First-principles data

At the r2SCAN+U+rVV10 level, Co$_2$LaCsBr$_8$ (space group R$\bar{3}$, no. 148) shows a magnetization M of 0.00 μ_B/atom. At the r²SCAN level, Fe$_2$Zr$_2$GeSiC (space group Cm, no. 8) shows a magnetization M of 0.00 μ_B/atom. According to r²SCAN, Ni$_3$Fe$_2$ (space group C2/m, no. 12) has a magnetization M of 1.59 μ_B/atom. In the lab, Fe0.4Ni0.6 (alloy, Fm-3m) shows a saturation moment per atom of 1.5 μB (magnetisation). According to r²SCAN, Ru$_3$SrBa$_4$O$_{12}$ (space group P6$_3$mc, no. 186) has a magnetization M of 0.10 μ_B/atom. At the r2SCAN+rVV10 level, RbGdCdS3 (space group Cmcm) shows a magnetization M of 0.00 μ_B/atom. At the r²SCAN level, V$_2$CrTe$_4$ (space group Cm, no. 8) shows a magnetization M of 1.15 μ_B/atom. According to r2SCAN+rVV10, Ce$_2$Cs$_2$S$_5$ (space group Cmce, no. 64) has a magnetization M of 0.00 μ_B/atom. According to r²SCAN, Al$_5$Fe$_2$La (space group Immm, no. 71) has a magnetization M of 0.00 μ_B/atom. At the r²SCAN level, PuLiF$_4$ (space group I4$_1$/a, no. 88) shows a magnetization M of 0.00 μ_B/atom. At the r2SCAN+U level, VMn$_2$O$_4$ (space group Cm, no. 8) shows a magnetization M of 0.86 μ_B/atom. At the r2SCAN+U level, Bi2FeTiO6 (space group Pm) shows a magnetization M of 0.00 μ_B/atom. At the r²SCAN level, AuNiSr$_3$ (space group C2/m, no. 12) shows a magnetization M of 0.05 μ_B/atom. According to r²SCAN, Ti3Mn2Rh (space group P4/mmm) has a magnetization M of 0.11 μ_B/atom. At the r2SCAN+U level, ZnMnF5 (space group C2/c) shows a magnetization M of 0.00 μ_B/atom. According to r²SCAN, Ti3V2Zn (space group P4/mmm) has a magnetization M of 0.00 μ_B/atom. At the r2SCAN+U level, Fe14O15 (space group P-1) shows a magnetization M of 0.00 μ_B/atom. According to r²SCAN, O3-type CrNaS$_2$ (space group R$\bar{3}$m, no. 166) has a magnetization M of 0.75 μ_B/atom. According to r²SCAN, Al$_2$PdIrFe$_2$Ti$_2$ (space group P$\bar{4}$m2, no. 115) has a magnetization M of 0.00 μ_B/atom. According to r²SCAN, K4CdNp3O12 (space group Im-3m) has a magnetization M of 0.00 μ_B/atom. At the r²SCAN level, Co$_3$Mn (space group Pm$\bar{3}$m, no. 221) shows a magnetization M of 2.25 μ_B/atom. In experiments on Co0.75Mn0.25 (alloy, Fm-3m), the saturation moment per atom is 0.5 μB (magnetisation). At the r2SCAN+U level, K$_2$Mn$_3$H$_4$P$_4$O$_{12}$ (space group R$\bar{3}$m, no. 166) shows a magnetization M of 0.00 μ_B/atom. According to r²SCAN, Cr$_5$MoW$_4$ (space group P4/mmm, no. 123) has a magnetization M of 0.04 μ_B/atom. According to r²SCAN, IrRhCoFe (space group Pmmm, no. 47) has a magnetization M of 0.00 μ_B/atom. At the r²SCAN level, Ba2SrIr3O12 (space group Cm) shows a magnetization M of 0.00 μ_B/atom. At the r²SCAN level, Cr$_2$ScYB$_8$ (space group Pmc2$_1$, no. 26) shows a magnetization M of 0.00 μ_B/atom. According to r²SCAN, Fe$_6$Si$_2$B (space group P$\bar{6}$2m, no. 189) has a magnetization M of 1.48 μ_B/atom. At the r²SCAN level, Pt$_2$Ni$_3$Fe (space group Fmmm, no. 69) shows a magnetization M of 1.03 μ_B/atom. At the r²SCAN level, Zn$_2$CoBaGe (space group P4/mmm, no. 123) shows a magnetization M of 0.19 μ_B/atom. According to r2SCAN+U, Cr2F5 (space group C2/c) has a magnetization M of 0.00 μ_B/atom. At the r²SCAN level, Al$_{51}$Cr$_7$Ca$_4$ (space group P$\bar{3}$m1, no. 164) shows a magnetization M of 0.00 μ_B/atom. According to r²SCAN, URhSn (space group P-62m) has a magnetization M of 0.00 μ_B/atom. At the r2SCAN+U level, low-temperature TiNaSi$_2$O$_6$ pyroxene shows a magnetization M of 0.00 μ_B/atom.